Calculated properties

| compound | symmetry | system | method | remark | result | measured |
|---|---|---|---|---|---|---|
| Ag4SrAsSb | R3m | -2.4% uniaxial strain along [0001] | r2SCAN+rVV10 | - | N(E) within ~0.2 eV of EF 0.120 states/eV per atom | - |
| C3Sn | R3m | - | DFT (PBE) | - | volumetric mass density 5.792 g cm⁻³; average nearest-neighbor distance ⟨dNN⟩ 1.724 Å; unit-cell edge length a 3.139 Å; cell length c 15.60 Å; mean distance between the carbon site and the 4 closest atoms 1.891 Å | - |
| CuLaS2 | P2_1/c | +2% uniaxial strain along [010] | DFT (PBE) | - | average volume per atom 21.3 Å³ per atom | unstrained CuLaS2 (P21/c): volume = 20.70 Å³/atom (diffraction) |
| CoFe3Te4 | P-4m2 | +3% biaxial strain in the (001) plane | rev-vdW-DF2 | - | net magnetic moment μ 0.58 μB per atom | - |
| berndtite (tin(IV) sulfide) | P-3m1 | - | vdW-DF-cx | without LO-TO splitting | highest phonon wavenumber at q = 0 (without LO–TO splitting) 328 cm⁻¹ | highest zone-centre phonon = 339 cm⁻¹ (single crystal, room-temperature far-infrared reflectivity) |
| PdPtSi2 | Pmn2_1 | -3% uniaxial strain along [010] | DFT (r2SCAN) | - | unit-cell edge length a 3.597 Å; b-axis length 5.416 Å; cell length c 6.063 Å; volumetric mass density 10.06 g cm⁻³; average nearest-neighbor distance ⟨dNN⟩ 2.410 Å; shortest Si–X distance (X in the first shell) 2.399 Å | - |
| FeBi2InO6 | R3 | - | PET-OMat-S (machine-learned potential) | - | bulk modulus K 99 GPa | - |
| Hf2Ti2AlN3 | P63/mmc | - | DFT (r2SCAN) | - | unit-cell edge length a 3.101 Å; cell length c 23.98 Å; volumetric mass density 8.675 g cm⁻³; average nearest-neighbor distance ⟨dNN⟩ 2.249 Å; shortest Hf–X distance (X in the first shell) 2.199 Å; longest center-to-vertex distance in the Hf coordination polyhedron 2.257 Å | - |
| MnBr2 | - | sheet, +1% biaxial strain in its plane | r2SCAN0 | - | CBM depth below vacuum 2.38 eV | - |
| SiGe2C | P-4m2 | +0.5% uniaxial strain along [100] | SCAN | - | N(E) within ~0.2 eV of EF 0.050 states/eV per atom | - |
| WTiLi2O6 | R3 | at 9 GPa | DFT (PBEsol) | - | average volume per atom 9.6 Å³ per atom | - |
| rocksalt sodium fluoride | Fm-3m | +2% uniaxial strain along [110], other dimensions held | DFT (LDA) | - | theoretical minimum direct energy gap 6.331 eV | unstrained NaF (Fm-3m): band gap = 11.5 eV |
| ordered Cd0.875Hg0.125Se | P3m1 | - | DFT (r2SCAN) | - | theoretical minimum direct energy gap 0.633 eV | - |
| Ni6ScAsP3 | P-6m2 | - | MACE-MPA-0 (machine-learned potential) | - | bulk modulus K 158 GPa | - |
| γ-C2S | - | -1% biaxial strain in the (100) plane | DFT (PBEsol) | - | average electron effective mass 0.55 mₑ | - |
| HgRu2Si | P4/mmm | +1.2% uniaxial strain along [110] | DFT (PBEsol) | - | average volume per atom 14.6 Å³ per atom | - |
| La2FeAlO6 | P4/mmm | at 8 GPa | DFT (PBEsol) | doubtful | max. atomic spin moment ms 2.094 μ_B | - |
| WNbSe3Te | P3m1 | +3% biaxial strain in the (0001) plane | r2SCAN+rVV10 | - | N(E) within ~0.2 eV of EF 0.512 states/eV per atom; elastic strain energy 23.57 meV/atom; direction-averaged in-plane stress σip (positive for tension) 5.347 GPa | - |
| NbVLi2O6 | R-3 | - | DFT (r2SCAN) | - | bulk modulus K 156 GPa | - |
| NiCoRu2Si8 | Cm | -1% uniaxial strain along [010] | PET-OMat-S (machine-learned potential) | - | average volume per atom 13.8 Å³ per atom | - |
| ordered Si0.5Sn0.5 | P-3m1 | - | DFT (PBE) | - | bulk modulus K 48 GPa | - |
| HfZrCl8 | P2 | - | PBE+rVV10L | - | theoretical band gap Eg 3.58 eV | - |
| NbAlPb2O6 | Pmm2 | - | DFT (r2SCAN) | - | theoretical band gap Eg 1.84 eV | - |
| InAlPAs | R3m | +3% biaxial strain in the (0001) plane | DFT (r2SCAN) | - | frequency of the lowest Γ-point optical mode (negative values denote imaginary frequencies) 76.54 cm⁻¹ | - |